Computed values

Nb2IrPdSi2 (Pmc21), Ge substituting for Si (site 1 of 2), 1 in 8 by MACE-MPA-0 (machine-learned potential) → substitution energy 0.78 eV
Ga2AlN3 (#157) by LDA → theoretical widest band gap in the vicinity of the Fermi level 2.760 eV, theoretical gap between the highest occupied and lowest unoccupied levels 2.760 eV [experiment: Ga2AlN3 (alloy, P63mc): band gap 4.09 eV (film, photoluminescence peak)]
Sr2SnTe3 (#15) by SOGGA → directional harmonic mean hole mass ⟨1/m_h*⟩⁻¹ 0.588 m_0
Cu2SnBr6, 2D sheet by HISS → CBM depth below vacuum 5.24 eV
ZnGaNS (#26) by SevenNet-l3i5 (machine-learned potential) → ΔH_f -0.45 eV/atom
MgPd6Ga8 (R-3), (10-11) surface, 11.8 Å film by PBEsol → surface energy σ 1.36 J/m2
Sc4ZrRu5 (#123) by PET-OMAD-S (machine-learned potential) → elastic constant C44 42.47 GPa, Poisson's ratio (Voigt–Reuss–Hill average) 0.332, speed of sound (longitudinal, polycrystalline) 5.256 km/s, transverse acoustic velocity v_T in polycrystalline form 2.638 km/s, elastic Debye temperature θ_D 349.3 K
PtV2S6 (#12), 2D sheet, 2 layers by r²SCAN → electron work function 5.64 eV
tau-manganese aluminum (#123), Cd_Al, 1 in 16 by PBEsol+DMFT → largest long-lived d-shell local moment in the paramagnetic state 2.693 Bohr magnetons, max. d-shell μ_inst 3.054 Bohr magnetons
Sr2Cu3InGe4 (#115), Hg_In, 1 in 4 by LDA (remark: doubtful: it includes the strain energy of another functional's geometry) → substitution energy -0.49 eV
PdSnSe3 (#11), 2D sheet, 1 layer by HSE12s → theoretical band gap 0.00 eV
YCu11Zn (#2), B_i^0, 26-atom cell, from the pure elements by r²SCAN+SOC (remark: doubtful: it includes the strain energy of another functional's geometry) → E_form 1.24 eV
indium sulfide (#167), (10-10) slab, 7.6 Å film by PBEsol → CBM depth below vacuum 4.83 eV
MoCo2Ni (#119), (1 0 0) slab, 3.5 Å film by r²SCAN → surface energy σ 2.77 J/m2
Ba2CrO3F (#129), (1 0 0) slab, 9.8 Å film by HISS → net magnetization 0.43 Bohr magnetons per atom
Sc5MoN6 (#12) by HSE12s → density of electronic states g(E) within roughly 0.4 eV on either side of the Fermi level 0.297 states/eV per atom